Simulation summary

Calculations on CuMo<sub>3</sub> (R-3m, No. 166) with GGA-PBE yield a formation energy per atom of 0.39 eV per atom.

With GGA-PBEsol, we obtain for Hf5CuSn3 (P63/mcm) (+1.2% uniaxial strain along [0001]) an a-axis length of 8.457 Å, a c-axis lattice parameter of 5.814 Å, a density of 12.10 g/cc, a mean nearest-neighbour (NN) spacing of 2.790 Å, a shortest center-to-vertex distance in the Hf coordination polyhedron of 2.653 Å and a longest center-to-vertex distance in the Hf coordination polyhedron of 3.093 Å. In experiments on unstrained Hf5CuSn3 (P63/mcm), a = 8.51 Å (X-ray powder diffraction).

Calculations on PtCd<sub>2</sub>Zn (P4/mmm, No. 123) (+1% [001] uniaxial strain) with optB88-vdW yield a volume of 18.7 Å^3/atom.

With MACE-MPA-0 (machine-learned potential), we obtain for TaZrCu (I4mm) a bulk modulus B of 121 GPa.

Calculations on PbZnS<sub>2</sub> (R-3m, No. 166) (pressure: 2 GPa) with GGA-PBE yield a volume of 20.8 Å^3/atom.

With rev-vdW-DF2, we obtain for ordered Sn<sub>0.5</sub>Ge<sub>0.5</sub>Se (Pmc2<sub>1</sub>, No. 26) (+0.75% isotropic strain within the (001) plane) an a-axis length of 4.061 Å, a lattice constant b of 4.481 Å, a c-axis lattice parameter of 11.26 Å, a density of 5.662 g/cc, a mean nearest-neighbour (NN) spacing of 2.640 Å and a shortest center-to-vertex distance in the Se coordination polyhedron of 2.554 Å.

With LDA, we obtain for OsSbS (P2<sub>1</sub>/c, No. 14) (+1.5% [100] uniaxial strain) a hole conductivity effective mass (directional harmonic mean) of 0.557 mₑ.

With PET-OMat-S (machine-learned potential), we obtain for AuCo4Al5 (Cm) a volume of 13.7 Å^3/atom.

Calculations on γ-GaSe (+2.4% isotropic strain within the (0001) plane) with rev-vdW-DF2 yield a lowest optical phonon frequency at Γ (imaginary shown as negative) of 58.25 cm⁻¹.

With PET-OMAD-S (machine-learned potential), we obtain for Hf6NbC4N3 (R3m) (-1% biaxial strain in the (11-20) plane) a strain-induced change in total energy of 3.701 meV/atom and a mean in-plane stress σ<sub>∥</sub> (positive = tensile) of -5.114 GPa.

With GGA-PBE, we obtain for Be<sub>3</sub>HgS<sub>2</sub>Te<sub>2</sub> (R3m, No. 160) an electron effective mass of 0.21 mₑ.

Calculations on ordered In<sub>0.5</sub>Al<sub>0.5</sub>P<sub>0.5</sub>Sb<sub>0.5</sub> (Pmm2, No. 25) with GGA-PBE (remark: without LO-TO splitting) yield a highest Γ-point phonon frequency of 349 cm⁻¹.

With LDA, we obtain for Pb3S2Se (P-3m1) (-0.8% biaxial strain in the (0001) plane) a volume of 25.7 Å^3/atom.

Calculations on Nb<sub>6</sub>GaSn (Pm-3, No. 200) with GGA-PBE yield a volume of 18.1 Å^3/atom.

Calculations on a 2D slab of CdSnO<sub>2</sub> with PBE+D3 (remark: doubtful) yield an ionization energy of 3.60 eV.

Calculations on SnO<sub>2</sub> (P4<sub>2</sub>/mnm, No. 136) (in the unit cell of RuO<sub>2</sub>) with RPBE (remark: without LO-TO splitting) yield a highest Γ-point phonon frequency of 927 cm⁻¹. Measurements on unstrained SnO2 (rutile, P42/mnm) find a highest zone-centre phonon of 777 cm⁻¹ (single crystal, B2g mode).

With HSEsol, we obtain for TiV<sub>3</sub>O<sub>6</sub> (R3, No. 146) a maximum spin magnetic moment on a single atom of 1.762 Bohr magnetons.

Calculations on Mg6CdZnO8 (P2/m) (+1.5% biaxial strain in the (010) plane) with HSE06@PBE yield a calculated minimum direct energy gap of 4.256 eV.

Calculations on a 2D slab of MoO<sub>3</sub> with GGA-PBE yield an electron affinity (EA) of 6.80 eV.

With PET-MAD-S 1.6 (machine-learned potential), we obtain for Ca2SnPCl3 (P4/mmm) an elastic modulus C<sub>44</sub> of 11.48 GPa.

With CHGNet 0.3.0 (machine-learned potential), we obtain for VMn (Pm-3m) a bulk modulus B of 193 GPa.

With LDA, we obtain for GaAl<sub>2</sub>P<sub>2</sub>Sb (P3m1, No. 156) a lowest optical phonon frequency at Γ (imaginary shown as negative) of 54.19 cm⁻¹.

Calculations on ordered Ga<sub>0.5</sub>Al<sub>0.5</sub>Bi (R3m, No. 160) (in the unit cell of GaAlSb<sub>2</sub>) with GGA-PBEsol yield an elastic modulus C<sub>44</sub> of 19.39 GPa, a Poisson's ratio ν<sub>H</sub> in the Hill approximation of 0.347, a longitudinal sound speed in the polycrystalline material of 3.588 km s⁻¹, a v<sub>t</sub> (polycrystal) of 1.736 km s⁻¹ and an elastic-constant Debye temperature T<sub>D</sub> of 189.4 K.

Calculations on MnFe<sub>2</sub>Co<sub>9</sub> (P4/mmm, No. 123) with MACE-MPA-0 (machine-learned potential) yield a lowest optical phonon frequency at Γ (imaginary shown as negative) of 100.4 cm⁻¹.

Calculations on SnPbGe<sub>2</sub>Si<sub>16</sub> (Pm, No. 6) (+1.5% isotropic strain within the (001) plane) with GGA-PBE yield a strain-induced change in total energy of 5.375 meV/atom and a mean in-plane stress σ<sub>∥</sub> (positive = tensile) of 2.538 GPa.

With GGA-PBEsol, we obtain for ordered In<sub>0.5</sub>Al<sub>0.5</sub>P<sub>0.5</sub>As<sub>0.5</sub> (Pmm2, No. 25) (+3% isotropic strain within the (001) plane) a calculated band gap of 0.75 eV.

With GW (G0W0 from PBE), we obtain for cubic CdSe (F-43m, No. 216) (under +2.25% shear between [001] and [110]) a calculated minimum direct energy gap of 1.163 eV. Experiment gives unstrained CdSe (zincblende, F-43m) a band gap of 1.7 eV (300 K).

Calculations on Ni2Cu3Al3 (C2/m) (on the lattice of Ag2Cu3Al3) with r²SCAN yield a calculated band gap of 0.00 eV.

Calculations on Nb<sub>2</sub>Se<sub>3</sub> (P2<sub>1</sub>/m, No. 11) with GGA-PBEsol (remark: doubtful: it includes the strain energy of another functional's geometry) yield a formation energy per atom of -0.90 eV per atom.

With GGA-PBEsol, we obtain for ordered Ge<sub>0.75</sub>Si<sub>0.25</sub>O<sub>2</sub> (Cmmm, No. 65) a density of 5.740 g/cc, a mean nearest-neighbour (NN) spacing of 1.833 Å, an a-axis length of 6.162 Å, a lattice constant b of 6.185 Å, a c-axis lattice parameter of 5.677 Å and a mean distance d<sub>avg</sub> of the 6 nearest atoms from the Ge site of 1.890 Å.

Calculations on Al<sub>2</sub>TiO<sub>5</sub> (Cmc2<sub>1</sub>, No. 36) (+2% [010] uniaxial strain) with GGA-PBEsol (remark: doubtful) yield an electron effective mass of 3.07 mₑ.

With PBEsol+D3(BJ), we obtain for ordered In<sub>0.75</sub>Ga<sub>0.25</sub>As (Amm2, No. 38) (pressure: 8 GPa) a calculated band gap of 0.00 eV. When In0.75Ga0.25As (alloy, F-43m) at ambient pressure is measured, the band gap is 0.57 eV (13 K, photoluminescence).